When inverse perovskite La3InN is calculated with HISS, the computed band gap is 0.00 eV.

We ran GFN1-xTB (tight binding) on 2H-WSe2 in P63/mmc and found that its volume is 18.9 Å³ per atom. In the lab, WSe2 (P63/mmc) shows a volume of 20.15 Å³/atom (diffraction).